When TiIr (P4/mmm) is measured, the volume is 15.21 Å³/atom (diffraction). At the MACE-MPA-0 (machine-learned potential) level, TiIr (space group P4/mmm) shows an atomic volume of 14.9 A^3/atom. At the CHGNet 0.3.0+D3(BJ) (machine-learned potential) level, CS2 (space group Pbcn, No. 60) (remark: doubtful: it relaxed to a cell whose proportions differ from the given one's by over 8%) shows an atomic volume of 28.9 A^3/atom. According to r²SCAN+D3(BJ), Si8H19AlCl2N2 (space group P2_1, No. 4) has an atomic volume of 14.5 A^3/atom. At the PBEsol level, Ti2Ag5 (space group I4/mmm, No. 139) shows an atomic volume of 16.6 A^3/atom. When SnO (P4/nmm) is measured, the volume is 17.46 Å³/atom (diffraction). According to r²SCAN+rVV10, SnO (space group Pnma, No. 62) has an atomic volume of 19.1 A^3/atom. According to PBEsol, AgCuAu2Sn2 (space group Immm, No. 71) ([100] axis strained uniaxially by +2%) has an atomic volume of 18.8 A^3/atom. At the HSE06 level, CdHgZn2S4 (space group Ama2) shows an atomic volume of 22.7 A^3/atom. As measured, unstrained Cs3AuGe4 (Pmmn) has a volume of 35.69 Å³/atom (diffraction). According to LAK, Cs3AuGe4 (space group Pmmn, No. 59) ([010] axis strained uniaxially by -1.5%) has an atomic volume of 38.0 A^3/atom. At the SG4 level, Pt5Sn2 (space group P4/mmm, No. 123) shows an atomic volume of 17.3 A^3/atom. According to AM05, AgPbI3 (space group Cmcm, No. 63) has an atomic volume of 34.9 A^3/atom. At the PET-OMat-S (machine-learned potential) level, SiGe7P16 (space group R-3, No. 148) shows an atomic volume of 18.0 A^3/atom. According to rev-vdW-DF2, Hf4ZrTiS2Se10 (space group P1, No. 1) ((001) plane strained biaxially by +2%) has an atomic volume of 24.7 A^3/atom. According to r2SCAN, InGa6As3Sb4 (space group R3m, No. 160) ((0001) plane strained biaxially by -1%) has an atomic volume of 26.7 A^3/atom. When GeSe (Pnma) at ambient pressure is measured, the volume is 22.91 Å³/atom (diffraction). At the rev-vdW-DF2 level, GeSe (space group P63/mmc) (at 2 GPa) shows an atomic volume of 22.2 A^3/atom. At the HISS level, ScI3 (space group P63/m) shows an atomic volume of 46.5 A^3/atom. According to MS1, Ni2AuAl (space group P4/mmm, No. 123) has an atomic volume of 12.6 A^3/atom. At the PBEsol level, Hf3TiPt6 (space group Amm2, No. 38) ((001) plane strained biaxially by +1%) shows an atomic volume of 17.0 A^3/atom. Experiment gives unstrained WSi2 (I4/mmm) a volume of 13.48 Å³/atom (diffraction). At the LDA level, WSi2 (space group Pnma) (+1.6% biaxial strain in the (001) plane) shows an atomic volume of 14.2 A^3/atom. At the r2SCAN level, Ga3PAs2 (space group I-4m2) shows an atomic volume of 21.9 A^3/atom. At the HSE06 level, LiLu2NbO6 (space group P2_1/c, No. 14) ((010) plane strained biaxially by +0.8%) shows an atomic volume of 11.8 A^3/atom. According to PET-OMat-S (machine-learned potential), Fe6AlSnC2 (space group P4/mmm, No. 123) (P4/mmm atomic arrangement with 33% mixed pairs) has an atomic volume of 10.8 A^3/atom. According to rVV10, C8H7ClO2Ru (space group P-1, No. 2) (under 2 GPa) has an atomic volume of 10.2 A^3/atom. According to SevenNet-l3i5+D3(BJ) (machine-learned potential), NbOBrI2 (space group C2/m) (at 2 GPa) has an atomic volume of 26.5 A^3/atom. At the r2SCAN level, Ba2Bi2O5 (space group P2_1/c, No. 14) ([010] axis strained uniaxially by -0.75%) shows an atomic volume of 18.8 A^3/atom.